Computed values

1. NiRhCuAl [Pmm2], (110) surface, 8.6 Å film: GGA-PBE near-Fermi-level density of states (DOS, window half-width ≈ 0.2 eV) 0.870 states/eV per atom
2. monoclinic In3Al2P3As2 [Cm]: GGA-PBEsol direction-averaged hole mass mh (harmonic mean) 0.179 mₑ
3. triclinic Li4SeSO8 [P-1]: r²SCAN mixing energy relative to Li2SO4 and Li2SeO4 in the P21/c structure 2.675 meV atom⁻¹
4. SiO2 [P21], (100) surface, 13.1 Å film: HSE06@PBE theoretical lowest direct bandgap 3.574 eV [lab value: bulk SiO2 (P42/mnm): optical gap 8.75 eV (single crystal, 290 K, optical absorption threshold)]
5. cubic Cs2ScTlCl6 [Fm-3m]: LDA atomic volume 30.8 Å³/atom
6. cubic YNbMo4 [F-43m], neutral Nb-on-Y antisite, 24-atom host supercell: GGA-PBEsol near-Fermi-level density of states (DOS, window half-width ≈ 0.4 eV) 0.722 states/eV per atom
7. rhombohedral InAlO3 [R32], neutral Al-on-In antisite, relative to the pure elements, supercell of 40 atoms: PBEsol+D3(BJ) (remark: doubtful: it includes the strain energy of another functional's geometry) defect formation enthalpy ΔHf -3.74 eV
8. tetragonal TiSb2 [I4/mcm], (101)-oriented surface, 10.8 Å slab: r²SCAN surface energy γ 0.95 J/m^2